Simulation summary

| Crystal | Space group | Case | Theory | Remark | Result | measured |
|---|---|---|---|---|---|---|
| Ba2 Ge2 Mg1 O7 | P4̄2₁m | chlorine replacing oxygen (ClO) (next to 1 Ge), 1 in 14 | HISS | - | calculated maximum bandgap in the neighbourhood of the Fermi energy 3.619 eV; calculated highest occupied to lowest unoccupied eigenvalue gap 1.856 eV; net magnetic moment of the simulation cell (spin only) 1 Bohr magnetons; highest spin magnetic moment among all atomic sites 0.144 Bohr magnetons | - |
| sodium iodate(1 0 0) surface | Pnma | 12.8 Å film | DFT (r2SCAN) | - | E_vac − E_CBM 3.3 eV | - |
| SrCa4S5 | C2/m | (100) surface, 11.6 Å film | hybrid DFT (HSE06) | - | calculated minimum direct energy gap 2.240 eV | - |
| palladium zinc boride (Pd₆Zn₂B) | Fm3̄m | (1 1 1) facet, 9.1 Å film | hybrid DFT (HSE06) | doubtful | DOS within ~0.2 eV of E_F 0.182 states/eV per atom | - |
| TiRh8 | I4/mmm | (110) surface, 11.4 Å film | r²SCAN+SOC | - | E_vac − E_F 4.8 eV | - |
| potassium erbium telluride (KErTe₂) | R3̄m | - | BEEF-vdW | doubtful | DOS within ~0.2 eV of E_F 1.800 states/eV per atom | - |
| Pd4NiAl5 | P4/mmm | - | BEEF-vdW | - | DOS within ~0.2 eV of E_F 0.323 states/eV per atom | - |
| rubidium cadmium iridium chloride (RbCdIrCl₆) | P312 | (112̄0) facet, 6.5 Å film | DFT (PBEsol) | - | calculated minimum direct energy gap 0.826 eV | - |
| Pb1 S1 Se1 Sn1 | Cm | aluminum replacing tin (AlSn) (5-fold site), 1 in 6 | DFT (r2SCAN) | - | calculated maximum bandgap in the neighbourhood of the Fermi energy 0.857 eV; calculated highest occupied to lowest unoccupied eigenvalue gap 0.000 eV | - |
| barium gallate | Ama2 | - | hybrid DFT (HSE06) | - | unit-cell parameter a 8.896 Å; cell parameter along the b axis 9.300 Å; c 5.373 Å | - |
| Al2In2SbTe3 | Imm2 | - | PET-MAD-S 1.6 (machine-learned potential) | - | Debye temperature from elastic constants 246.7 K | - |
| Al3 As5 B1 Ga1(112̄0) surface | R3m | 3.9 Å film | DFT (r2SCAN) | - | ionization energy 5.6 eV | - |
| Ag2 Ba2 Ni1 O2 Se2 | I4/mmm | - | DFT (r2SCAN) | - | unit-cell parameter a 4.204 Å; c 20.19 Å | a = 4.21, c = 19.888 Å (5 K, powder neutron diffraction) |
| hafnium zirconium germanide (HfZrGe₂) | R3̄m | neutral hafnium vacancy (VHf), 52-atom cell, from the pure elements | DFT (PBEsol) | - | formation enthalpy 3.9 eV | - |
| yttrium rhodium germanide (Y₂Rh₃Ge) | R3̄m | lanthanum replacing yttrium (LaY), 1 in 8 | WC | doubtful: it includes the strain energy of another functional's geometry | substitutional energy 0.3 eV | - |
| TaNi₆Zn intermetallic | P4/mmm | tin replacing tantalum (SnTa), 1 in 4 | DFT (PBEsol) | - | DOS within ~0.4 eV of E_F 0.951 states/eV per atom; spin polarization around the Fermi energy -8.15 %; net magnetic moment of the simulation cell (spin only) 1.302 Bohr magnetons; highest spin magnetic moment among all atomic sites 0.126 Bohr magnetons | - |
| La2 O5 Se2 Ta2 | I4/mmm | neutral selenium vacancy (VSe), 33-atom cell | DFT (r2SCAN) | - | avg. 1NN radial relaxation around the defect (+ outward, − inward) -0.012 Å; maximum host-atom displacement Δr_max 0.191 Å | - |
| indium gallium aluminum phosphide (InGa₆AlP₈) | P1 | neutral gallium vacancy (VGa) (site 4 of 6), 32-atom cell, from the pure elements | SCAN+rVV10 | doubtful: it includes the strain energy of another functional's geometry | formation enthalpy 3.0 eV | - |
| titanium vanadium aluminum nitride (Ti₅V₃Al₂N₆) | P3m1 | - | DFT (r2SCAN) | - | unit-cell parameter a 2.958 Å; c 22.91 Å | - |
| Mo3B2 | P4/mbm | Zr substituting for Mo (12-fold site), 1 in 18 | DFT (r2SCAN) | - | DOS within ~0.4 eV of E_F 0.500 states/eV per atom | - |
| Au₃GaSn intermetallic | P2₁/m | (0 1 0) facet, 4.2 Å film | hybrid DFT (HSE06) | doubtful: it includes the strain energy of another functional's geometry | surface energy γ 0.6 J m-2 | - |
| Zr6Al2P | P-62m | - | DFT-LDA | doubtful: it includes the strain energy of another functional's geometry | formation enthalpy -0.6 eV atom⁻¹ | - |
| Hf6NiSe2 | P-62m | - | PET-OMat-S (machine-learned potential) | without LO-TO splitting | maximum zone-center phonon frequency (no LO-TO splitting) 218 1/cm | - |
| Au₅Ga₂SnPb intermetallic | Cm | - | hybrid DFT (HSE06) | - | V/N 21 Å3/atom | - |